Computed values

Within DFT (r2SCAN), Ni2AlSi (P2_1, #4) is found to have an energy of formation of -0.57 eV per atom.
La36W5TeO72 (P-1, #2) was studied in DFT (r2SCAN), where its energy of formation equals -3.46 eV per atom.
Within DFT (r2SCAN), Na2HPO3·5H2O (Pmn21) is found to have a bulk modulus of 31 GPa.
Within r2SCANh, Ag16Al15SbSe8S24 (P1, #1) is found to have a volume of 22.2 Å³ per atom.
Ca3Pd4Bi8 (Pbam, #55) was studied in revTPSS, where its volume equals 25.5 Å³ per atom. In the lab, it shows a volume of 25.50 Å³/atom (diffraction).
Within the study of a defect (r2SCAN, against HSE06's band edges), a N vacancy (V_N) in hexagonal indium nitride is found to have a defect's formation energy in mid-gap, under the growth that favours it of 0.27 eV.
A Ni interstitial defect (Ni_i) in Ca6Ge2O (P2_1/c, #14) was studied in r2SCAN, against HSE06's band edges, where its defect's donor level, below the conduction-band bottom equals 0.64 eV and its defect's deepest level, from the nearer band edge equals 0.20 eV.
Within DFT (r2SCAN), Sc2Hf4SnSb (Amm2, #38) is found to have a volume of 23.1 Å³ per atom.
Ba2NbO(PO4)2F (P2_1, #4) was studied in hybrid DFT (HSE06), where its theoretical band gap equals 4.83 eV.
The (111) facet of atokite (Pd3Sn) was studied in the study of adsorption in HSE06 (starting from r2SCAN's structures), where its adsorption energy of H by HSE06 equals -0.69 eV, its adsorption energy of CO by HSE06 equals -1.677 eV and its adsorption energy of H less that of CO by HSE06 equals 0.98 eV.
Within r2SCAN+rVV10, Mg2Ga2SeS4 (P3m1, #156) is found to have a net moment of 0.00 μB per atom.
Within DFT (r2SCAN), Hf2Nb2Rh (I4/mmm, #139) is found to have a net moment of 0.00 μB per atom.